First-principles data

BaRh<sub>2</sub>Ge<sub>2</sub> [I4/mmm, no. 139] was studied in DFT (PBEsol), where its near-Fermi-level density of states (DOS, window half-width ≈ 0.2 eV) equals 0.291 states/eV per atom, its unscreened plasma energy averaged over polarisation directions equals 3.336 eV, its intraband plasma energy for polarisation parallel to the basal plane equals 2.846 eV, its intraband plasma frequency ω<sub>p</sub> (E ∥ c) equals 4.145 eV, its bulk resistivity × MFP, directional mean equals 27.30 10⁻¹⁶ Ω m² and its ρλ figure of merit for basal-plane transport equals 31.95 10⁻¹⁶ Ω m².

Within HSE06@PBE, InAl<sub>2</sub>PAs<sub>2</sub> [I-4m2, no. 119] (same cell size and shape as GaAl<sub>2</sub>PAs<sub>2</sub>) is found to have a theoretical min. direct gap of 2.081 eV.

CdZnTe2 [Pmm2] (-2% biaxial strain in the (001) plane) was studied in PET-OMat-S (machine-learned potential), where its average volume per atom equals 32.3 Å3/atom.

Within HSE06 hybrid DFT, cesium azide [P4/mmm, no. 123] is found to have a unit-cell parameter a of 4.050 Å, a lattice constant c of 5.712 Å, a density ρ of 3.101 g cm⁻³ and a mean nearest-neighbor separation of 1.712 Å. In the lab, CsN3 (I4/mcm) shows a density of 3.5 g/cm³ (approximate).

Ge<sub>7</sub>S<sub>2</sub>Se<sub>2</sub>Te<sub>3</sub> [R-3m, no. 166] was studied in HSE06 hybrid DFT, where its theoretical E<sub>g</sub> equals 0.45 eV.

Within r2SCAN meta-GGA, CsRbTe [P4/nmm, no. 129] (remark: without LO-TO splitting) is found to have a top zone-centre optical mode of 81 cm⁻¹.

Within optPBE-vdW, CuRh3 [I4/mmm] (on the lattice of IrRh3) is found to have a near-Fermi-level density of states (DOS, window half-width ≈ 0.2 eV) of 1.326 states/eV per atom and an average Fermi velocity of 2.883 10⁵ m/s.

V<sub>6</sub>CoSe<sub>2</sub> [P-62m, no. 189] was studied in PBEsol+DMFT, where its long-time d-shell moment in the paramagnet (maximum over sites) equals 0.471 μB, its largest instantaneous d-shell magnetic moment equals 2.003 μB and its QP mass enhancement equals 1.424.

CsRb<sub>2</sub>KS<sub>2</sub> [P-4m2, no. 115] (uniaxially strained by +3.6% along [100]) was studied in DFT (PBEsol), where its average volume per atom equals 38.3 Å3/atom.

copper germanium telluride [Imm2, no. 44] was studied in TPSS, where its theoretical E<sub>g</sub> equals 0.00 eV.

Within HSE06 hybrid DFT, Ti<sub>2</sub>Cu<sub>2</sub>C [R-3m, no. 166] (same cell size and shape as Ti<sub>2</sub>Au<sub>2</sub>C) is found to have a theoretical E<sub>g</sub> of 0.00 eV.

wurtz-kesterite Ag<sub>2</sub>ZnSiS<sub>4</sub> (uniaxially strained by -3% along [001]) was studied in r2SCAN+D3(BJ), where its theoretical min. direct gap equals 2.447 eV. In the lab, unstrained Ag2ZnSiS4 (Pc) shows an optical gap of 3.28 eV.

NiSn<sub>3</sub>Pb [C222<sub>1</sub>, no. 20] was studied in DFT (PBEsol), where its formation energy per atom equals -0.05 eV atom⁻¹.

HfW2O8 [P-3m1] was studied in r2SCAN+D3(BJ) (remark: without LO-TO splitting), where its top zone-centre optical mode equals 1060 cm⁻¹.

HfZrSnS<sub>6</sub> [R3, no. 146] was studied in DSH, where its theoretical min. direct gap equals 2.134 eV.

L11 AuCu was studied in optPBE-vdW, where its ρλ figure of merit for basal-plane transport equals 8.068 10⁻¹⁶ Ω m² and its c-axis resistivity–mean free path product equals 8.710 10⁻¹⁶ Ω m².

Na<sub>2</sub>LaBiSe<sub>4</sub> [P2/m, no. 10] was studied in r2SCAN meta-GGA, where its softest optical mode frequency at q = 0 (negative if unstable) equals 40.62 cm⁻¹.

Within r2SCAN meta-GGA, RbLiBr<sub>2</sub> [Immm, no. 71] (under an applied pressure of 1.5 GPa) is found to have an average volume per atom of 29.3 Å3/atom. Experimentally, RbLiBr2 (Cmcm) at ambient pressure has a volume of 31.56 Å³/atom (diffraction).

Within DFT (PBEsol), HfZrSi<sub>2</sub>O<sub>8</sub> [I-4, no. 82] (+2.4% isotropic strain within the (001) plane) (remark: without LO-TO splitting) is found to have a top zone-centre optical mode of 827 cm⁻¹. Measurements on unstrained HfZrSi2O8 (alloy, I41/amd) find a highest zone-centre phonon of 1014 cm⁻¹ (Raman spectroscopy).

BaTiV<sub>2</sub>O<sub>8</sub> [P-3m1, no. 164] was studied in PET-OMAD-S (machine-learned potential), where its softest optical mode frequency at q = 0 (negative if unstable) equals 24.31 cm⁻¹.

Within PET-OMAD-S (machine-learned potential), ScSi<sub>2</sub>TaO<sub>8</sub> [I-4, no. 82] is found to have an average volume per atom of 9.3 Å3/atom.

Within SevenNet-0 (machine-learned potential), Zr<sub>2</sub>Zn<sub>3</sub>Al [Pmm2, no. 25] is found to have a shear modulus (VRH average) of 28.42 GPa, a Young's modulus (Voigt–Reuss–Hill average) of 78.29 GPa, a polycrystalline Poisson's ratio ν (Hill average) of 0.378, a speed of sound (longitudinal, polycrystalline) of 4.760 km s⁻¹, a shear sound speed (polycrystalline) of 2.111 km s⁻¹ and an elastic-constant Debye temperature T<sub>D</sub> of 272.7 K.

Within r2SCAN+D3(BJ), KYSeS [C2/m, no. 12] is found to have a harmonic mean of the directional hole effective masses of 0.537 mₑ.

AuZn<sub>4</sub> [I4/mmm, no. 139] was studied in r2SCAN meta-GGA, where its theoretical E<sub>g</sub> equals 0.00 eV.

Within rMS-RPBEl, Ge<sub>3</sub>Si [R3m, no. 160] (-1% isotropic strain within the (0001) plane) is found to have a strain energy per atom of 2.415 meV per atom and a mean in-plane stress σ<sub>∥</sub> (positive = tensile) of -1.702 GPa.

SrCaC2O6 [R-3] was studied in BLYP, where its formation energy per atom equals -2.38 eV atom⁻¹.

Within SevenNet-0 (machine-learned potential), RhCuAl [P-3m1, no. 164] is found to have a softest optical mode frequency at q = 0 (negative if unstable) of 92.51 cm⁻¹.

CaRuNiO<sub>6</sub> [P312, no. 149] (same cell size and shape as BaRuNiO<sub>6</sub>) was studied in r2SCAN meta-GGA, where its mean nearest-neighbor separation equals 1.970 Å and its avg. NN distance at the Ca site (6 neighbors) equals 2.591 Å.

Within MACE-MPA-0 (machine-learned potential), Nb<sub>3</sub>HfCN<sub>3</sub> [I4mm, no. 107] is found to have a formation energy per atom of -1.05 eV atom⁻¹.

RbMgH<sub>2</sub>F [P4/mmm, no. 123] was studied in r2SCAN meta-GGA, where its electron band mass equals 0.42 mₑ.

Within r2SCAN+D3(BJ), Cu<sub>2</sub>ScInW<sub>4</sub>O<sub>16</sub> [C2, no. 5] is found to have an electron band mass of 2.42 mₑ.

In<sub>4</sub>Al<sub>2</sub>AsSb<sub>5</sub> [P3m1, no. 156] (+2% isotropic strain within the (0001) plane) was studied in r2SCAN+D3(BJ), where its strain energy per atom equals 8.009 meV per atom and its mean in-plane stress σ<sub>∥</sub> (positive = tensile) equals 1.968 GPa.